Calculated properties

SrFe2As2 (I4/mmm)
functional: r2SCAN meta-GGA
pressure coefficient of the highest-frequency mode: 5.7 cm-1/GPa
Gruneisen parameter of the highest phonon mode: 1.33
minimum mode Grüneisen parameter for frequencies at or above 50 cm-1: 0.8
bulk modulus: 60 GPa
experiment: bulk modulus = 63.63 GPa (powder, 295 K, synchrotron X-ray diffraction in helium)

Cs2MnV2O6Br2 (Cmm2)
functional: r2SCAN+U
pressure coefficient of the highest-frequency mode: -1.9 cm-1/GPa
Gruneisen parameter of the highest phonon mode: -0.03
bulk modulus: 18 GPa